Ta₂Ni₂Sn (space group No. 65) (using the Zr₂Ni₂Sn cell parameters) was studied in PBEsol, where its lowest zone-center optical phonon frequency (negative if imaginary) equals 52.51 cm-1.

Within r2SCAN, ZrIrCu (space group No. 63) is found to have a unit-cell parameter a of 4.186 Å, a lattice parameter b of 9.191 Å, a cell parameter along the c axis of 5.102 Å, a mass density of 11.74 g/cm^3, a ⟨d_NN⟩ of 2.629 Å and a shortest Zr–neighbor distance in the first coordination shell of 2.720 Å.

SnB2TiO6 (space group R-3) was studied in LDA (remark: doubtful: it includes the strain energy of another functional's geometry), where its formation energy from the elements equals -2.70 eV/atom.

Within r2SCAN, Ta4Mo (space group R-3m) (+1.5% uniaxial strain along [11-20]) is found to have a unit-cell parameter a of 4.614 Å, a cell parameter along the c axis of 14.13 Å, a mass density of 15.50 g/cm^3, a ⟨d_NN⟩ of 2.761 Å, a shortest Ta–neighbor distance in the first coordination shell of 2.739 Å and a longest Ta bond length in the first coordination shell of 3.261 Å.

Within optB88-vdW, BAl₃P₃As (space group No. 6) is found to have a hole effective mass (harmonic mean over directions) of 0.358 m_e.

Within PBEsol, MgLaIr2Ge2 (space group P-3m1) is found to have a bulk modulus of 121 GPa.

Within PBEsol, YSc₂GaN₄ (space group No. 6) (using the YIn₂GaN₄ cell parameters) is found to have a theoretical band gap of 2.06 eV.

Ta2Nb2AsBi3 (space group Pmm2) was studied in AM05, where its DOS within ~0.2 eV of E_F equals 0.289 states/eV per atom.

PtSSe (space group P3m1) was studied in optB86b-vdW, where its volume equals 19.3 A^3/atom.

Within PBEsol, CaPtN (space group No. 131) is found to have a volume of 16.4 A^3/atom.

Mo₂Pd₅Ir (space group No. 38) (applied [100]–[001] shear of +3.38%) was studied in r2SCAN, where its DOS within ~0.2 eV of E_F equals 0.725 states/eV per atom, its strain-induced change in total energy equals 3.906 meV atom⁻¹ and its τ equals 2.526 GPa.

Within PBEsol, Ba₂LaBiO₆ (space group No. 12) (under uniaxial strain of -4.5% in the [010] direction) (remark: without LO-TO splitting) is found to have a highest Γ-point phonon frequency of 649 cm-1.

Hg2Zn3Se4Te (space group R3m) (+1% biaxial strain in the (0001) plane) was studied in BEEF-vdW (remark: without LO-TO splitting), where its highest Γ-point phonon frequency equals 208 cm-1.

Within r2SCANh+SOC, Ca4Ta2O9 (space group P63/m) is found to have a volume of 13.8 A^3/atom.

Within HSE06, BaSr3Mg2As4 (space group Cm) (-0.75% uniaxial strain along [001]) is found to have a theoretical band gap of 1.72 eV.

Within PET-OMAD-S (machine-learned potential), HfPd₂ (space group No. 71) (using the TaPd₂ cell parameters) is found to have a lowest zone-center optical phonon frequency (negative if imaginary) of 115.0 cm-1.

Al₄PAs₂Sb (space group No. 111) was studied in GFN1-xTB (tight binding), where its lowest zone-center optical phonon frequency (negative if imaginary) equals 32.58 cm-1.

AlNbO₄ (space group No. 13) was studied in SOGGA (remark: doubtful), where its hole effective mass (harmonic mean over directions) equals 2.032 m_e.

wurtzite AlSb (space group No. 186) was studied in PBEsol, where its volume equals 29.3 A^3/atom. In experiments on AlSb (F-43m), the volume is 28.86 Å³/atom (diffraction).

Within PBEsol, BeHgZnS₃ (space group No. 44) ((100)-plane biaxial strain: -0.75%) is found to have a volume of 19.0 A^3/atom.

VAuGa₂ (space group No. 123) was studied in HSE06, where its formation energy from the elements equals -0.18 eV/atom.

SiC (space group No. 65) ((001) plane strained biaxially by +1.6%, remaining dimensions unchanged) was studied in SCAN+rVV10, where its strain-induced change in total energy equals 6.740 meV atom⁻¹ and its ⟨σ_∥⟩ (tension positive) equals 4.645 GPa.

Within HISS, Ti₂GaN (space group No. 160) (using the Ti₂AlN cell parameters) is found to have a DOS within ~0.2 eV of E_F of 0.311 states/eV per atom and a Fermi velocity averaged over the Fermi surface of 4.851 10⁵ m/s.

Ti₂Ni₂Si (space group No. 71) was studied in HSE06, where its theoretical band gap equals 0.00 eV.

Within MS1, Cu₂CdSnS₂Se₂ (space group No. 42) is found to have a theoretical min. direct gap of 0.152 eV.

BaCaMg₂In₂ (space group No. 164) was studied in optB86b-vdW, where its volume equals 30.4 A^3/atom.

Co2FeAl (space group Fm-3m) (-2% biaxial strain in the (001) plane) was studied in EAM (force field) (remark: without LO-TO splitting), where its highest Γ-point phonon frequency equals 343 cm-1.

Ag4LiI5 (space group R-3m) was studied in r2SCAN, where its lowest zone-center optical phonon frequency (negative if imaginary) equals 22.63 cm-1.

Ti₃NbAl₂N₂ (space group No. 156) was studied in r2SCAN, where its resistivity ρ at 300 K equals 27.0 μΩ-cm.

Y3Zn2CdIn6 (space group C2/m) (+2% uniaxial strain along [010]) was studied in HSE06 (remark: without LO-TO splitting), where its highest Γ-point phonon frequency equals 184 cm-1.

Pb₄CdS₅ (space group No. 166) was studied in PET-MAD-S 1.6 (machine-learned potential), where its volume equals 25.3 A^3/atom.

Within HSE06, antiperovskite Ni₃ZnC is found to have a theoretical band gap of 0.00 eV.